Simulation summary

When rhombohedral BaTiO3 (R3m) (at 5 GPa) is calculated with PBEsol, the lowest optical phonon at the zone centre (negative if imaginary) is 130.8 cm⁻¹.
We ran r2SCAN0 on PbTiO₃ (P4mm) and found that its calculated smallest direct gap is 4.536 eV.
We ran PET-OMat-S (machine-learned potential) on Ti₂Cd (I4/mmm) and found that its volume is 18 Å³/atom. When Ti2Cd (I4/mmm) is measured, the volume is 18.36 Å³/atom (diffraction).
We ran r2SCAN on hcp Hf (+2.25% shear deformation between [11̄00] and [112̄0]) (remark: without LO-TO splitting) and found that its top optical phonon is 94 cm-1.
We ran PBEsol on B19 WIr (Pmma) (+0.75% biaxial strain in the (001) plane) and found that its electron-phonon coupling constant λ is 0.449 and its electrons' mean free path at 300 K is 8.217 nm.
We ran LAK on ferroelectric LiNbO₃ (R3c) (at 8 GPa) and found that its mean electron mass is 1.17 m_e.
When Mg₈Sn₃Si (Pm3̄m) is calculated with PBEsol, the bulk modulus is 46 GPa.
We ran PBEsol on EuGe2-type CaSi₂ and found that its phonon-limited resistivity at 300 K is 22 μΩ cm. As measured, CaSi2 (6-layer polytype, R-3m) has a resistivity of 56 μΩ cm (single crystal, 295 K).
When NiAgCu₂ (P4/mmm) is calculated with r2SCAN, the elastic constant C13 is 144.6 GPa, the elastic constant C33 is 181.5 GPa, the elastic constant C44 is 83.24 GPa, the Drude plasma energy (mean over directions) is 5.960 eV, the Drude plasma energy (in the basal plane) is 5.834 eV and the Drude plasma energy (along c) is 6.203 eV.
We ran PBEsol on SrSn (Cmcm) and found that its bulk modulus is 36 GPa.
We ran PBE on LiHg (Pm3̄m) (fixed LiPb cell) (remark: without LO-TO splitting) and found that its top optical phonon is 157 cm-1.
When YPtAs (F4̄3m) is calculated with PBEsol, the energy of formation is -1.1 eV/atom.
When NiSi3P4 (I-42m) (+2% biaxial strain in the (001) plane) is calculated with PBEsol, the lattice constant a is 5.266 Å, the lattice constant c is 10.15 Å, the density is 3.148 g/cm³, the mean distance to the nearest neighbour is 2.205 Å, the shortest distance from P to its first shell of neighbours is 2.156 Å and the longest distance from P to its first shell of neighbours is 2.296 Å. Measurements on unstrained NiSi3P4 (I-42m) find a = 5.16, c = 10.35 Å (diffraction).
We ran PBEsol on Ta₃V (Fm3̄m) and found that its density of states within about 0.4 eV of the Fermi level is 1.404 states/eV per atom, its highest zone-centre vibration of the computed cell is 206.2 cm⁻¹ and its energy of mixing from V and Ta in the Im-3m structure is 48.94 meV/atom.
When Mg₂SiS₄ (Fd3̄m) is calculated with PBEsol, the volume is 19 Å³/atom.
When antifluorite Rb₂Se (Fm3̄m) is calculated with PBEsol, the Poisson's ratio (Hill average) is 0.302, the longitudinal speed of sound in a polycrystal is 2.740 km/s, the transverse speed of sound in a polycrystal is 1.458 km/s and the elastic Debye temperature is 139.7 K.